Ni-Cu-In compound Ni₂CuIn₂ (P3m1, no. 156)
functional: PBEsol
density of states within about 0.2 eV of the Fermi level: 0.576 states/eV per atom
shear modulus (Hill average): 38.69 GPa
Young's modulus (Hill average): 105.0 GPa
elastic constant C11: 184.7 GPa
elastic constant C12: 114.0 GPa
elastic constant C13: 66.77 GPa

Sc-Rh-Co-Zn compound Sc₄Rh₂CoZn (R-3m, no. 166), Ir_Rh defect, 1 in 8
functional: r²SCAN
substitution energy: -0.32 eV

OsO₂Cl₂ (I4/mmm, no. 139), isolated sheet, 2 layers
functional: PBEsol+SOC
remark: doubtful
density of states within about 0.2 eV of the Fermi level: 0.890 states/eV per atom
largest spin moment on one atom: 0.001 μB

LaNi2GeN (Cmcm), (100) surface, 3.7 Å film
functional: HSE06
work function: 3.32 eV

HfMoN₂ (hafnium molybdenum nitride) (P312, no. 149), W_Mo defect (site 1 of 3), 1 in 9
functional: HSE12s
density of states within about 0.4 eV of the Fermi level: 0.264 states/eV per atom

Ga₄AlBAs₄Sb₂ (Cm, no. 8)
functional: PBEsol
Vickers hardness (empirical estimate): 6.580 GPa
longitudinal speed of sound in a polycrystal: 4.938 km/s
transverse speed of sound in a polycrystal: 2.886 km/s
elastic Debye temperature: 336.3 K

pyrite-type PdN₂, vanadium substitutional on Pd, 1 in 16
functional: PBEsol+SOC
remark: doubtful: the moment doesn't fit the electron count, so bands are partly filled on this k-mesh
net spin moment of the cell: 2.419 μB
largest spin moment on one atom: 2.022 μB
largest orbital moment on one atom, in size: 0.033 μB

SnGeSeTe (R3m, no. 160), (010) face, 4.2 Å film
functional: r²SCAN
remark: doubtful: it includes the strain energy of another functional's geometry
surface energy: 0.16 J/m²

YVO3 (Pnma), Cl substituting for O (5-fold site), 1 in 24
functional: PBEsol
density of states within about 0.4 eV of the Fermi level: 0.452 states/eV per atom
spin polarisation near the Fermi level: 97.06 %
net spin moment of the cell: 17 μB
largest spin moment on one atom: 1.625 μB

CaMgSi₂P₄ (I-4, no. 82), (100) face, 12.6 Å film
functional: optB88-vdW
ionization energy: 5.58 eV

Ag-In compound Ag₁₃In₂ (P-1, no. 2)
functional: HSE06
calculated band gap: 0.00 eV

rutile CrO₂
functional: MS2
density of states within about 0.2 eV of the Fermi level: 0.147 states/eV per atom
spin polarisation near the Fermi level: 100 %
largest spin moment on one atom: 2.080 μB

CdTiO₃ (cadmium titanium oxide) (Pmc2₁, no. 26), Zr_Ti defect, 1 in 8
functional: HSE06
calculated widest gap near the Fermi level: 3.954 eV
calculated gap between filled and empty levels: 3.954 eV
measured: undoped CdTiO3 (Pnma): band gap 2.8 eV (powder, diffuse reflectance)

Zr-In compound Zr₃In (P6₃/mmc, no. 194), (0001) face, 10.3 Å film
functional: PBEsol
surface energy: 1.71 J/m²

InSO₃H (P-1, no. 2)
functional: PBEsol
volume: 12.7 Å³ per atom

Hf4PdGa (P4/mcc), In substituting for Pd, 1 in 4
functional: PBEsol
density of states within about 0.4 eV of the Fermi level: 1.038 states/eV per atom